Simulation summary

crystal  symmetry  case  method  result  measured
ordered GaP<sub>0.875</sub>As<sub>0.125</sub>  F-43m, No. 216  -  r²SCAN+D4  formation energy -0.51 eV atom⁻¹  -
MoTi<sub>2</sub>Si  P4<sub>2</sub>/mmc, No. 131  -  PBEsol  volume per atom 14.6 Å3/atom  -
AcSBr  P4/nmm, No. 129  -1.2% uniaxial strain parallel to [001]  r²SCAN+SOC  energy relative to the unstrained structure 1.133 meV/atom; uniaxial stress (tension positive) -0.946 GPa  -
MoZr<sub>2</sub>HfN<sub>4</sub>  P2/m, No. 10  -  PET-OMat-S (machine-learned potential)  K<sub>0</sub> 257 GPa  -
cubic GeTe  Fm-3m  -  PBEsol  calculated smallest direct gap 0.165 eV  -
InAuTe<sub>2</sub>  I-42d, No. 122  -  LDA  volume per atom 32.5 Å3/atom  -
Be3ZnCd2S4Se2  P1  -  PBEsol  electron band mass 0.25 m_0  -
Cu2CdSiSe2Te2  Fmm2  -  r2SCAN  formation energy -0.33 eV atom⁻¹  -
CsFrAt<sub>2</sub>  P4/mmm, No. 123  -  PBEsol  ε<sub>s</sub> 8.2  -
Cd2HfO4  C2/m  +2.25% biaxial strain in the (001) plane  optB88-vdW  energy relative to the unstrained structure 5.833 meV/atom; average in-plane stress (tensile positive) 2.916 GPa  -
Al<sub>3</sub>NiPtIr  P4mm, No. 99  -  LDA  density of states within about 0.2 eV of the Fermi energy 0.307 states/eV per atom  -
chalcopyrite ZGP  I-42d, No. 122  -1% isotropic strain within the (110) plane  r2SCAN  lattice parameter a 5.435 angstrom; lattice parameter c 10.62 angstrom; crystallographic density D<sub>x</sub> 4.234 g/cm³; avg. NN distance r<sub>NN</sub> 2.324 angstrom; shortest Zn nearest-neighbour distance 2.342 angstrom; distance from zinc to the furthest atom in its first coordination sphere 2.354 angstrom  unstrained ZnGeP2 (I-42d): a = 5.466, c = 10.722 Å (single crystal); unstrained ZnGeP2 (chalcopyrite, I-42d): density 4.17 g/cm³
hexagonal lanthanum(III) oxide  P-3m1, No. 164  -  LDA  volume per atom 15.6 Å3/atom  La2O3 (Ia-3): volume 18.62 Å³/atom (diffraction)
BaInSi2Ge  Imm2  -  HSE06  formation energy -0.08 eV atom⁻¹  -
PbSnSe2  P4/mmm  +0.8% biaxial strain in the (001) plane  r2SCAN  energy relative to the unstrained structure 1.559 meV/atom; average in-plane stress (tensile positive) 1.067 GPa  -
delafossite CuLaO<sub>2</sub>  R-3m, No. 166  +1% uniaxial strain parallel to [11-20]  HSE06  calculated smallest direct gap 3.948 eV; energy relative to the unstrained structure 0.704 meV/atom; uniaxial stress (tension positive) 1.244 GPa  -
orthorhombic sodium fluoborate  -  -  HSE06  calculated band gap 10.26 eV  -
InSr<sub>3</sub>O  Pm-3m, No. 221  -  LDA  density of states within about 0.2 eV of the Fermi energy 1.000 states/eV per atom  -
TiAg<sub>3</sub>F<sub>7</sub>  Cm, No. 8  -  r2SCAN  calculated band gap 2.20 eV  -
Cd<sub>5</sub>HgSe<sub>2</sub>Te<sub>4</sub>  P3m1, No. 156  -  LC-ωPBE  calculated band gap 5.08 eV  -
AgLiSO<sub>4</sub>  I-4, No. 82  -  r²SCAN+D3(BJ)  electron band mass 0.62 m_0  -
ZnSr<sub>2</sub>O<sub>2</sub>ClBr  I4mm, No. 107  -  PBEsol+D3  formation energy -2.54 eV atom⁻¹  -
ordered GeS<sub>0.2</sub>Se<sub>0.6</sub>Te<sub>0.2</sub>  R3m, No. 160  -0.5% isotropic strain within the (0001) plane  PET-OMAD-S (machine-learned potential)  lowest ω<sub>opt</sub>(Γ) (< 0 if imaginary) 43.74 cm-1  -
Ag<sub>2</sub>PbSe<sub>2</sub>  P-3m1, No. 164  -  HSE06  volume per atom 24.8 Å3/atom  -